compound; symmetry; case; functional; remark; result; measured
FeGe₃K₂Se₈; P2₁, monoclinic; -; B3LYP; it relaxed far from the starting structure; cell volume per atom 34 Å3/atom; volume 28.22 Å³/atom (153 K, diffraction)
NaGe3P3; Pmc21; on the r2SCAN structure; G0W0 from PBE; -; calculated smallest direct gap 2.13 eV; -
B₈Cd₁₂Ge₁₇O₅₈; P-4, tetragonal; -; optB86b-vdW; -; "lattice constant a 15.027 Å; c-axis lattice parameter 4.730 Å"; a = 14.928, c = 4.697 Å (293 K, diffraction)
Ge₃Nb₅; I4/mcm, tetragonal; -; BEEF-vdW; -; "lattice constant a 10.231 Å; c-axis lattice parameter 5.166 Å"; a = 10.146, c = 5.136 Å (W5Si3 type)
D022 Ni₃V; I4/mmm, tetragonal; -; LDA; -; ΔEf -0.3 eV atom⁻¹; -
antifluorite dimagnesium stannide; Fm-3m, cubic; -; LDA; -; ΔEf -0.2 eV atom⁻¹; formation enthalpy -76.57 kJ/mol, or -0.2645 eV/atom
Co₂Si (dicobalt silicide); Pnma, orthorhombic; -; r²SCAN0; -; Co spin magnetic moment ms 1.82 μ_B; -
FeBr₂ (iron dibromide); P-3m1, trigonal; -; rVV10; in its own antiferromagnetic order; net spin moment 0.0 μB per atom; saturation moment per atom 1.416 μB (in a saturating field, 4.2 K, magnetization above the metamagnetic transition at 3.15 T)
Ba2Cu3O4Cl2; I4/mmm; -; HSEsol; -; "lattice constant a 5.455 Å; c-axis lattice parameter 13.849 Å"; a = 5.519, c = 13.834 Å (single crystal, single-crystal X-ray diffraction)
InKSe₂; C2/c, monoclinic; -; LAK; -; "lattice constant a 11.664 Å; unit-cell edge length b 11.679 Å; c-axis lattice parameter 15.602 Å; interaxial angle β 99.77 °"; -
tetragonal zirconium(IV) oxide; -; -; HSEsol; of the electrons alone, at long wavelengths; "RI 2.19; optical birefringence 0.0884"; "ZrO2 (baddeleyite, P21/c): size of the birefringence 0.07 (single crystal, at 589 nm); ZrO2 (tetragonal, P42/nmc): refractive index 2.05 (film, visible region, approximate)"
goslarite (ZnSO₄·7H₂O); -; -; PBE0; -; "G (polycrystalline average) 11.9 GPa; Young's modulus of a randomly oriented polycrystal 30.8 GPa; effective isotropic Poisson ratio 0.295; elastic stiffness coefficient c11 39.1 GPa; elastic stiffness coefficient c12 19.6 GPa; elastic stiffness coefficient c13 18.3 GPa"; -
antifluorite sodium monosulfide; -; -; MS2; -; B0 30 GPa; bulk modulus 49.4 GPa (antifluorite)
Li₂GeO₃ (lithium metagermanate); Cmc2₁, orthorhombic; structure from r2SCAN relaxation; HSE06; on the structure from r²SCAN, of the electrons alone, at long wavelengths; "RI 1.67; optical birefringence 0.0324"; refractive index 1.73 (orthorhombic, at 589 nm)
Tl-2212 (TBCCO-2212); -; -; vdW-DF3-opt2; -; net spin moment 0.0 μB per atom; -
CuSiO3·H2O; R-3; -; MS2; -; ΔEf -1.6 eV atom⁻¹; formation enthalpy -324.8 kcal/mol for CuSiO3(H2O), or -1.761 eV/atom (dioptase)
CrB-type yttrium monosilicide; -; -; r2SCAN; -; "lattice constant a 4.286 Å; unit-cell edge length b 10.560 Å; c-axis lattice parameter 3.838 Å"; a = 4.26, b = 10.53, c = 3.83 Å (orthorhombic Cmcm, 300 K, powder XRD, on the paper's own axes)
MnGeP2; I-42d; -; BEEF-vdW; in its own antiferromagnetic order; net spin moment 0.0 μB per atom; -
Cs2HgSe2; Pbam; -; PBE; -; "lattice constant a 8.454 Å; unit-cell edge length b 10.617 Å; c-axis lattice parameter 4.867 Å"; a = 8.185, b = 10.33, c = 4.711 Å (100 K, diffraction, on the paper's own axes)
K2EuGeSe5; P21/c; -; HSE06+D3; -; calculated smallest direct gap 1.88 eV; band gap 1.84 eV (monoclinic)
YB₄ (yttrium tetraboride); P4/mbm, tetragonal; -; PBE0; -; cell volume per atom 10 Å3/atom; volume 10.16 Å³/atom (diffraction)
hcp elemental thallium; -; -; BLYP; -; "longitudinal sound velocity 1.53 km s⁻¹; shear sound velocity 0.586 km s⁻¹; T_Debye 57.5 K"; longitudinal speed of sound 1630 m/s (hcp), transverse speed of sound 0.48 km/s, Debye temperature 96 K (hexagonal)
CuRbS₃Zr; Cmcm, orthorhombic; -; r²SCANh; -; "lattice constant a 3.767 Å; unit-cell edge length b 14.723 Å; c-axis lattice parameter 9.822 Å"; a = 3.76 Å (single crystal, 293 K, single-crystal X-ray diffraction, on the paper's own axes)
MoPt; Pmma; -; HSE06; -; cell volume per atom 15 Å3/atom; -